{"formula": "In₇Te₁₀", "sg": "#155", "xc": "DD-PBE0", "calculated widest band gap in the vicinity of the Fermi level [eV]": 1.604, "calculated HOMO-LUMO energy gap ΔEHL [eV]": 1.604}
{"formula": "CaIrO3-type magnesium metagermanate", "case": "Ta_Mg center, 1 in every 6 substituted", "lab value": "undoped MgGeO3 (Pbca): optical gap = 5.68 eV (polycrystal, 295 K, diffuse reflectance)", "xc": "DD-r²SCANH", "remark": "doubtful: a hybrid seldom loses a moment, so this one has probably kept a false state from its start", "calculated widest band gap in the vicinity of the Fermi level [eV]": 1.714, "calculated HOMO-LUMO energy gap ΔEHL [eV]": 0.000, "net magnetic moment of the simulation cell (spin only) [Bohr magnetons]": 0.000, "largest local spin magnetic moment μ_spin [Bohr magnetons]": 0.000}